Calculated properties

tetragonal WO3 in P4/ncc / B3PW91 / calculated E_gap 2.37 eV; vs measured: WO3 (P21/c): band gap 2.8 eV (n-type)
LuTaN2O in Pmc2_1 / DFT (LDA) (remark: doubtful: it includes the strain energy of another functional's geometry) / ΔE_f -2.21 eV per atom
RuIrGa2 in Fm-3m / r2SCAN+rVV10 / calculated E_gap 0.00 eV
HfZrN2 in P4/mmm / DFT-HSE06 / calculated E_gap 0.00 eV
double perovskite Ba2ScNbO6 in Fm-3m / DFT-HSE06 / calculated E_gap 4.23 eV
Cd2Sn2As2BiSb in C2 / DFT-PBEsol / B_0 43 GPa
TaWTiC3 in R3 / PET-OMAD-S (machine-learned potential) (remark: without LO-TO splitting) / highest phonon wavenumber at q = 0 (without LO–TO splitting) 584 cm-1
CaAs3 in C2/m / PET-MAD-S 1.6 (machine-learned potential) / arithmetic mean of the Voigt and Reuss shear moduli 18.41 GPa / VRH-averaged elastic modulus E 48.38 GPa / Hill-averaged Poisson ratio 0.314 / longitudinal acoustic velocity (polycrystalline average) 3.794 km s⁻¹ / aggregate shear-wave velocity V_S 1.977 km s⁻¹ / Debye temperature from elastic constants 230.5 K
Mg2ZnS3 in P-3m1 / DFT-r2SCAN / calculated E_g^dir 2.711 eV
Cu2ZnZrSe4 in I-42m / vdW-DF3-opt1 / calculated E_g^dir 0.747 eV
rock salt titanium nitride, +2% biaxial strain in the (111) plane / GW (G₀W₀@PBEsol) / calculated E_gap 0.00 eV; vs measured: unstrained TiN (rock-salt (B1), Fm-3m): band gap 0 eV (a metal, no gap)
Cs3KRb2Au3F3 in Cm / DFT-PBEsol / calculated E_g^dir 1.092 eV
Sr2MgZn in P4/mmm / PET-OMat-S (machine-learned potential) / lowest zone-center optical phonon frequency (negative if imaginary) 73.72 cm-1
ScTiSi in P4/nmm / optB86b-vdW / D(E) averaged from about 0.4 eV below to about 0.4 eV above E_F 0.922 states/eV per atom
ZnTiGa2 in P4/mmm / DFT-PBEsol / ΔE_f -0.43 eV per atom
CsZnTlH4 in I4mm / DFT-HSE06 / mean atomic volume 17.7 Å3/atom
Al2CS in I-42d / rMGGAC / calculated E_gap 2.37 eV
AuIn2AsTe2 in I-4m2 / M08-SO / calculated E_g^dir 0.970 eV
InAl3Te4 in P6_3mc / r2SCAN+D3(BJ) / direction-averaged hole mass m_h (harmonic mean) 0.356 m_e
Au2Ag2SnSb in R3m / DFT-r2SCAN / ρ 10.35 g/cm^3 / mean NN distance 2.762 Å / unit-cell edge length a 4.468 Å / lattice parameter c 23.66 Å / mean Ag-site bond distance (CN = 10) 3.034 Å
Pt2PdZn4 in I4/mmm / DFT (LDA) / calculated E_gap 0.00 eV
TaV2Pd9 in P-3m1 / DFT-HSE06 / ΔE_f -0.57 eV per atom
W2RuPt in P4/mmm / PBEsol+DMFT / long-time d-shell moment in the paramagnet (maximum over sites) 0.068 μ_B / maximum equal-time d-shell moment 1.513 μ_B / ratio of the quasiparticle effective mass to the band mass 1.045
Ti2Pd2Ni2InAl in P-4m2 / PET-OMat-S (machine-learned potential) / mean atomic volume 14.9 Å3/atom
LiLa2CuO2S2 in P-4m2, +1.6% biaxial strain in the (100) plane / DFT-PBEsol / lowest zone-center optical phonon frequency (negative if imaginary) 64.14 cm-1 / relative permittivity ε_r (electronic contribution, averaged over directions) 6.505 / orientationally averaged refractive index in the long-wavelength limit 2.550
MgAgCuIn in F-43m / DFT (LDA) (remark: without LO-TO splitting) / highest phonon wavenumber at q = 0 (without LO–TO splitting) 232 cm-1
YHfCu4 in P4/mmm / DFT-r2SCAN / ΔE_f -0.13 eV per atom
In7N3As3Sb in Imm2 / rev-vdW-DF2 / D(E) averaged from about 0.4 eV below to about 0.4 eV above E_F 0.167 states/eV per atom
TaO in P4/nmm, +2.4% uniaxial strain along [001] / DFT-r2SCAN / mean atomic volume 11.6 Å3/atom; vs measured: unstrained TaO (Fm-3m): volume 10.81 Å³/atom (diffraction)
Zn4SbPN6 in Cm / DFT-PBEsol / electron band mass 0.20 m_e
CsNaMg2P2 in P4mm / DFT (LDA) / direction-averaged hole mass m_h (harmonic mean) 0.651 m_e
Ti4RhPd in P4/mmm / WC / D(E) averaged from about 0.2 eV below to about 0.2 eV above E_F 0.676 states/eV per atom